K2H2P2O6·2H2O (P21/c): calculated and measured properties

Volume
- calculated, r²SCAN: 11.7 Å³/atom
- expt.: 11.71 Å³/atom (100 K, diffraction)